double perovskite RhZnLa₂O₆ (102̄) / r²SCAN / work function: 3.8 eV
GeI2 (R-3m) / rev-vdW-DF2 / formation energy from the elements: -0.3 eV per atom; vs measured: GeI2 (P-3m1): formation enthalpy = -77.83 kJ/mol, or -0.2689 eV/atom (powder, 298 K, solution calorimetry)
Zr₅Si₃B (112̄0) (P6₃/mcm, no. 193) / r²SCAN / E_surf: 2.0 J m-2
Ti₉O₂N₄ (P3̄c1, no. 165) / r2SCAN+DMFT at 600 K with no U on the anions, paramagnetic, from the conductivity under 0.5 eV / plasma energy ħω_p from σ1(ω) below 0.5 eV in dynamical mean-field theory: 3.57 eV